{"compound": "GaAl₅As₆ (gallium aluminum arsenide)", "space_group": "C2/m, no. 12", "system": "neutral Ga antisite on the Al site (Ga_{Al}) (site 3 of 3), supercell size: 36 atoms, reference: pure elements", "method": "DFT-r2SCAN", "remark": "doubtful: it includes the strain energy of another functional's geometry", "defect formation energy [eV]": 0.70}
{"compound": "In2Ga3AsSb4", "space_group": "Cm", "method": "DFT (LDA)", "remark": "doubtful: it includes the strain energy of another functional's geometry", "energy of formation [eV per atom]": -0.13}
{"compound": "SiO2", "system": "(0001) film, about 9 Å thick, with S for the outermost O", "method": "HSE06@PBE", "theoretical band gap [eV]": 4.23}
{"compound": "intermetallic Li₂AgSn", "space_group": "Fm3̄m, no. 225", "method": "DFT-r2SCAN", "density of states within about 0.4 eV of the Fermi level [states/eV per atom]": 0.288}
{"compound": "VTaO4", "space_group": "I-4m2", "method": "DFT-PBE", "theoretical band gap [eV]": 0.00}
{"compound": "RuCuAl2", "space_group": "Cmme", "method": "DFT-PBEsol", "remark": "without LO-TO splitting", "top optical phonon [cm⁻¹]": 491}
{"compound": "Sn₂SiGeSe₈", "system": "2D sheet", "method": "PW91", "electron affinity [eV]": 5.64}
{"compound": "IrCoSi₂ (iridium cobalt silicide)", "system": "thin film exposing the (001) face, ca. 9 Å thick, outermost iridium exchanged for palladium", "method": "DFT-PBE", "density of states within about 0.2 eV of the Fermi level [states/eV per atom]": 0.460}
{"compound": "pyrite copper disulfide", "expt.": "volume = 16.17 Å³/atom (diffraction)", "method": "DFT-PBE", "volume [Å³ per atom]": 16.4}
{"compound": "baddeleyite-type NbNO", "space_group": "P21/c", "system": "(001) surface, 7.6 Å film", "method": "DFT (LDA)", "electron affinity [eV]": 5.56}
{"compound": "Al₄N₂SbP", "space_group": "Pm, no. 6", "system": "neutral Al monovacancy (V_{Al}) (site 1 of 4), supercell size: 32 atoms, reference: pure elements", "method": "PBE+D3", "remark": "doubtful: it includes the strain energy of another functional's geometry", "defect formation energy [eV]": 0.87}
{"compound": "TiMoN₂ (titanium molybdenum nitride)", "space_group": "P3̄m1, no. 164", "system": "(101̄0) face, slab thickness = 9.9 Å", "method": "DFT-PBEsol", "remark": "doubtful: it includes the strain energy of another functional's geometry", "surface energy [J/m²]": 2.24}
{"compound": "GePtS₂Se₂", "space_group": "P2/m, no. 10", "system": "2D sheet, 2-layer", "method": "HSEsol", "ionization potential [eV]": 6.32}
{"compound": "BaSrZn2Ge2", "space_group": "P-6m2", "system": "neutral Ba vacancy, 24-atom cell, from the pure elements", "method": "DFT-PBE", "defect formation energy [eV]": 2.78}
{"compound": "HfPtSi₂ (hafnium platinum silicide)", "space_group": "Pmn2₁, no. 31", "system": "neutral Hf antisite on the Pt site (Hf_{Pt}), 32-atom supercell", "method": "DFT-PBEsol", "density of states within about 0.4 eV of the Fermi level [states/eV per atom]": 0.346}
{"compound": "ZrGeO4", "space_group": "C2/m", "system": "(100) surface, 16.9 Å film", "method": "HSE06@PBE", "electron affinity [eV]": 2.81}
{"compound": "Li₈Ag₄BiSb₃ (lithium silver bismuth antimonide)", "space_group": "P4̄3m, no. 215", "method": "DFT-r2SCAN", "energy of formation [eV per atom]": -0.48}
{"compound": "IrNiGe₂ (iridium nickel germanide)", "space_group": "Pmn2₁, no. 31", "system": "(100) face, slab thickness = 3.6 Å", "method": "revPBE", "remark": "doubtful: it includes the strain energy of another functional's geometry", "surface energy [J/m²]": 1.20}
{"compound": "CdI2-type iron(II) bromide", "space_group": "P3̄m1, no. 164", "expt.": "saturation moment per atom = 1.416 μB (in a saturating field, 4.2 K, magnetization above the metamagnetic transition at 3.15 T)", "method": "DFT-r2SCAN", "net moment [μB per atom]": 1.33}
{"compound": "Hg2ZnCdTe4", "space_group": "I-42m", "method": "PBE+D3(BJ)", "theoretical band gap [eV]": 0.00}
{"compound": "Li₂Ba₂CS", "space_group": "P6̄m2, no. 187", "system": "neutral C monovacancy (V_{C}), supercell size: 24 atoms, reference: pure elements", "method": "DFT-r2SCAN", "defect formation energy [eV]": 0.18}
{"compound": "Ru11Pt", "space_group": "Pmm2", "method": "DFT-PBE", "lattice constant a [Å]": 2.727, "lattice constant b [Å]": 12.95, "lattice constant c [Å]": 4.727}
{"compound": "ZrSnS₄ (zirconium tin sulfide)", "space_group": "P2/m, no. 10", "system": "2D sheet, 3-layer", "method": "DFT-HSE06", "electron affinity [eV]": 6.15}
{"compound": "hafnium silicate", "space_group": "Cmmm, no. 65", "method": "DFT-PBEsol", "lattice constant a [Å]": 6.343, "lattice constant b [Å]": 6.516, "lattice constant c [Å]": 2.946}
{"compound": "zinc-blende aluminum nitride", "system": "(110) face, slab thickness = 7.7 Å", "expt.": "AlN (P63mc): ionisation energy = 9.5 eV (air-exposed epitaxial film, unchanged after sputter and anneal, synchrotron ARUPS)", "method": "HSE06@PBE", "ionization potential [eV]": 6.36}
{"compound": "orthorhombic zirconium ruthenium phosphide", "system": "(010) face, slab thickness = 7.7 Å", "method": "DFT-PBE", "work function [eV]": 4.13}
{"compound": "TaNb₃O₈ (tantalum niobium oxide)", "space_group": "Cmmm, no. 65", "system": "(010) face, slab thickness = 10.5 Å", "method": "RPBE", "density of states within about 0.2 eV of the Fermi level [states/eV per atom]": 0.440}
{"compound": "HfSn3Se8", "space_group": "P2/m", "method": "DFT-PBE", "density of states within about 0.4 eV of the Fermi level [states/eV per atom]": 0.148}
{"compound": "iron trigallide", "space_group": "P4₂/mnm, no. 136", "system": "(001) face, slab thickness = 16.4 Å", "method": "AM05", "remark": "doubtful: it includes the strain energy of another functional's geometry", "surface energy [J/m²]": 2.00}
{"compound": "Al₂BN₃", "space_group": "Cmc2₁, no. 36", "system": "(100) face, slab thickness = 8.9 Å", "method": "MACE-MPA-0 (machine-learned potential)", "surface energy [J/m²]": 2.36}
{"compound": "intermetallic PdAu₂", "system": "thin film exposing the (001) face, ca. 12 Å thick, outermost gold exchanged for lithium", "method": "r2SCAN+SOC", "density of states within about 0.2 eV of the Fermi level [states/eV per atom]": 0.302}
{"compound": "bct silicon", "space_group": "I4/mmm, no. 139", "expt.": "Si (cubic, Fd-3m): band gap = 1.11 eV", "method": "GFN1-xTB (tight binding)", "remark": "doubtful: the gap is so narrow that the bands may be crossed or inverted", "theoretical band gap [eV]": 0.14}